formula & symmetry & functional & remark & result & measured \\
\hline
CuAu-I ordered InGaAs2 & P-4m2 & HSEsol & - & theoretical min. direct gap 0.70 eV; theoretical E$_g$ (with SOC) 0.58 eV; theoretical density 5.58 g cm⁻³; signed distance to the hull of all other phases (positive above) 22 meV atom⁻¹ & Ga0.5In0.5As (alloy): band gap = 0.8 eV (polycrystal, 100 K, direct, n = 5e16 to 2.5e18 cm-3, photoconductivity); Ga0.5In0.5As (alloy, F-43m): band gap = 0.72 eV (polycrystal, 300 K, direct, n = 5e16 to 2.5e18 cm-3, photoconductivity) \\
triclinic Hg$_3$GeO$_4$ & P1 & HSE & - & theoretical min. direct gap 3.30 eV & - \\
trigonal Mg$_5$CdO$_6$ & P$\bar{3}$m1 & HSE & - & theoretical min. direct gap 3.64 eV & - \\
orthorhombic AlAsO$_3$ & Pnma & HSE & - & theoretical min. direct gap 4.94 eV & - \\
monoclinic Sr$_4$V$_4$O$_{11}$ & Pm & HSE & - & theoretical min. direct gap 1.28 eV & - \\
trigonal ordered In$_{0.5}$Al$_{0.5}$N & P3m1 & HSE & - & theoretical min. direct gap 2.09 eV & In0.5Al0.5N (alloy, wurtzite, P63mc): optical gap = 2.56 eV (film, sputtered on sapphire, degenerate n-type 10^20-10^21 cm-3, Burstein-Moss shifted) \\
rhombohedral LiSr$_3$TaO$_6$ & R$\bar{3}$c & r²SCAN & - & theoretical min. direct gap 4.35 eV & - \\
Ti3GeO8 & C222 & HSE & - & theoretical min. direct gap 3.96 eV; theoretical E$_g$ (with SOC) 3.96 eV & - \\
Li2TaN2F & Pmmn & HSE & - & theoretical min. direct gap 2.77 eV & - \\
monoclinic InSb$_2$Se & C2/m & HSE & - & theoretical min. direct gap 0.82 eV & - \\
monoclinic YSb$_3$Se$_6$ & P2$_1$/m & HSE & - & theoretical min. direct gap 1.23 eV & - \\
monoclinic HfGe$_2$O$_6$ & C2/c & HSE & - & theoretical min. direct gap 5.96 eV & - \\
hexagonal Ba$_4$Nb$_2$O$_9$ & P6$_3$/m & r²SCANh & - & theoretical min. direct gap 4.98 eV; theoretical E$_g$ (with SOC) 4.98 eV; theoretical density 5.52 g cm⁻³; signed distance to the hull of all other phases (positive above) -8 meV atom⁻¹ & - \\
hexagonal Ba$_3$Ti$_3$O$_6$(BO$_3$)$_2$ & P$\bar{6}$2m & HSE & - & theoretical min. direct gap 4.15 eV & - \\
Li3BN2 & P42/mnm & HSE & - & theoretical min. direct gap 5.25 eV; theoretical density 1.79 g cm⁻³; signed distance to the hull of all other phases (positive above) -169 meV atom⁻¹ & Li3BN2 (α, tetragonal, P42212): density = 1.75 g/cm³ (experimental density) \\
rhombohedral Sn$_2$O$_3$ & R$\bar{3}$ & HSE & - & theoretical min. direct gap 3.54 eV; theoretical E$_g$ (with SOC) 3.52 eV; theoretical density 5.03 g cm⁻³; signed distance to the hull of all other phases (positive above) 47 meV atom⁻¹ & - \\
monoclinic Ge$_2$VO$_6$ & C2/c & r²SCAN+U & - & theoretical min. direct gap 1.19 eV & - \\
Cs2SmF5 & Pnma & HSE & 4f levels left out & theoretical min. direct gap 8.76 eV & - \\
Sr2SiS4 & P21/m & r²SCANh & - & theoretical min. direct gap 4.19 eV; theoretical E$_g$ (with SOC) 4.02 eV; theoretical density 3.20 g cm⁻³; signed distance to the hull of all other phases (positive above) -62 meV atom⁻¹ & optical gap = 4.35 eV (roughly, the onset of absorption, at an unstated temperature, by diffuse reflectance, on a powder), density = 3.18 g/cm³ (monoclinic, direct density measurement) \\
HfV2O6 & P42/mnm & r²SCAN+U & - & theoretical min. direct gap 0.91 eV & - \\
SnSi3Te4 & R3m & HSE & - & theoretical min. direct gap 0.26 eV & - \\
monoclinic ScSeS & C2/m & HSE & - & theoretical min. direct gap 1.87 eV & - \\
zinc-blende ZnS & - & HSEsol & - & theoretical min. direct gap 3.29 eV; theoretical density 4.19 g cm⁻³; signed distance to the hull of all other phases (positive above) -574 meV atom⁻¹ & band gap = 3.6 eV (β, 0 K), density = 4.1 g/cm³ (zinc blende, average for mineral) \\
SmScSe3 & Pnma & HSE & 4f levels left out & theoretical min. direct gap 2.36 eV; theoretical E$_g$ (with SOC) 2.11 eV & - \\